{"formula": "KFe2IO6", "sg": "R3", "xc": "DFT-PBEsol", "volume [Å³ per atom]": 13}
{"formula": "BiSBr", "sg": "P21/m", "case": "+1.6% biaxial strain in the (100) plane", "xc": "HSE06+D3", "calculated direct band gap [eV]": 2.576, "energy difference ΔE with respect to the unstrained lattice [meV per atom]": 1.612, "avg. in-plane stress (+ = tension) [GPa]": 0.507, "experiment": "BiSBr (Pnma): smallest direct gap = 2.03 eV (film, photothermal deflection spectroscopy)"}
{"formula": "Ti2Nb3", "sg": "R-3m", "xc": "DFT-r2SCAN", "remark": "doubtful", "phonon resistivity ρ_ph perpendicular to c at T = 300 K [micro-ohm cm]": 64.01, "ρ_ph(300 K) along c [micro-ohm cm]": 77.24, "electron-phonon coupling constant λ": 1.308, "electronic mean free path at T = 300 K [nm]": 1.372}
{"formula": "ZrSn3S6Te2", "sg": "P3m1", "xc": "r2SCAN+D3(BJ)+SOC", "ΔH_f [eV atom⁻¹]": -0.7}
{"formula": "VSnS2Se2", "sg": "P-3m1", "xc": "r2SCAN+rVV10", "ΔH_f [eV atom⁻¹]": -0.7}
{"formula": "MnPtCoNi5", "sg": "P4/mmm", "xc": "SevenNet-0 (machine-learned potential)", "wavenumber of the lowest-lying optical phonon at the Brillouin zone centre (negative if imaginary) [cm⁻¹]": 103.4}
{"formula": "Sr2AuZn", "sg": "Amm2", "xc": "DFT-PBEsol", "ρ(300 K) [micro-ohm cm]": 20}
{"formula": "AgCuAsO4", "sg": "I-4", "case": "+3% shear strain between [100] and [001]", "xc": "DFT-r2SCAN", "largest single-site spin moment (m_max) [μB]": 0.660, "energy difference ΔE with respect to the unstrained lattice [meV per atom]": 0.829, "shear stress τ [GPa]": 0.656}
{"formula": "W", "sg": "Pm-3n", "case": "+1.2% biaxial strain in the (110) plane", "xc": "DFT (LDA)", "volume [Å³ per atom]": 16, "experiment": "unstrained W (Pm-3n): volume = 16.42 Å³/atom (diffraction)"}
{"formula": "Hf5Ga2C3", "sg": "R-3m", "case": "at p = 4 GPa", "xc": "PET-OMAD-S (machine-learned potential)", "volume [Å³ per atom]": 15}
{"formula": "Nb2MoPt", "sg": "P4/mmm", "xc": "MACE-MPA-0 (machine-learned potential)", "remark": "without LO-TO splitting", "ω_max(Γ) [cm⁻¹]": 191}
{"formula": "RuCoNiAl3", "sg": "P4mm", "xc": "DFT-HSE06", "ΔH_f [eV atom⁻¹]": -0.7}
{"formula": "SrAu2As2", "sg": "I4/mmm", "xc": "DFT-HSE06", "calculated band-gap energy [eV]": 0.0}
{"formula": "Ca2AlCoO5", "sg": "P1", "xc": "DFT-HSE06", "remark": "not the ground state; doubtful: it includes the strain energy of another functional's geometry", "ΔH_f [eV atom⁻¹]": -2.6}
{"formula": "ScAl2Si", "sg": "I-4m2", "xc": "DFT-r2SCAN", "volume [Å³ per atom]": 16}
{"formula": "Pd2In3", "sg": "P-3m1", "case": "+1% strain applied along the [11-20] axis", "xc": "PET-OMat-S (machine-learned potential)", "wavenumber of the lowest-lying optical phonon at the Brillouin zone centre (negative if imaginary) [cm⁻¹]": 75.77}
{"formula": "ZrPtAl", "sg": "P-62m", "xc": "HSEsol", "mean density of states in a window of roughly ±0.2 eV centred on E_F [states/eV per atom]": 0.192}
{"formula": "Fr2CsBiH2F4", "sg": "I4/mmm", "xc": "DFT-HSE06", "wavenumber of the lowest-lying optical phonon at the Brillouin zone centre (negative if imaginary) [cm⁻¹]": -162.4}
{"formula": "V5Al", "sg": "Cmmm", "case": "at p = 5 GPa", "xc": "WC", "mean density of states in a window of roughly ±0.2 eV centred on E_F [states/eV per atom]": 0.993}
{"formula": "Zn4SnSiO8", "sg": "I-4", "xc": "DFT-r2SCAN", "ΔH_f [eV atom⁻¹]": -1.9}
{"formula": "GeBi2Te4", "sg": "R-3m", "case": "+0.75% strain applied along the [1-100] axis", "xc": "rVV10", "energy difference ΔE with respect to the unstrained lattice [meV per atom]": 0.294, "uniaxial normal stress (compression negative) [GPa]": 0.376}
{"formula": "La2STeH2", "sg": "P-3m1", "xc": "PET-OMat-S (machine-learned potential)", "volume [Å³ per atom]": 20}
{"formula": "HfTi2N2", "sg": "Immm", "case": "at p = 2.5 GPa", "xc": "HISS", "mean density of states in a window of roughly ±0.2 eV centred on E_F [states/eV per atom]": 0.262}
{"formula": "1T-palladium diselenide", "sg": "P-3m1", "xc": "DFT-PBEsol", "remark": "without LO-TO splitting", "ω_max(Γ) [cm⁻¹]": 226, "experiment": "PdSe2 (orthorhombic puckered pentagonal layered, Pbca): highest zone-centre phonon = 271.5 cm⁻¹ (300 K, Raman)"}